DFT results

Compound	Symmetry	System	Theory	Result	experimental value
LiCu₃Se₃	No. 11	-	r2SCAN+rVV10	volume 18.6 Å³/atom	-
CaBiF₆	No. 148	-	DFT (r2SCAN)	formation energy -2.91 eV/atom	-
LiBO2	Pmc21	-	DFT-PBE	volume 7.4 Å³/atom	LiBO2 (P21/c): volume 9.26 Å³/atom (diffraction)
KIrGe₄	No. 140	-	DFT (r2SCAN)	shear modulus 28 GPa; Young's modulus 69 GPa	-
K2TcI6	Fm-3m	double counting: following, kelvin: 600	PBEsol+DMFT at 600 K, paramagnetic	paramagnet's largest lasting local moment along one axis by DMFT 2.9 μB; largest instantaneous local moment along one axis by DMFT 3.13 μB	-
alpha-MnS	No. 225	-	r2SCANh	formation energy -1.22 eV/atom	formation enthalpy -214 kJ/mol (298 K, thermochemical tables)
cubic spinel CaFe₂O₄	-	compare: mixture	DFT-PBE	band gap in PBE 0.46 eV	CaFe2O4 (Pnma): band gap 1.9 eV (p-type)
ordered Na₂.₅Li₀.₅Sb	No. 59	-	DFT (r2SCAN)	formation energy -0.60 eV/atom	-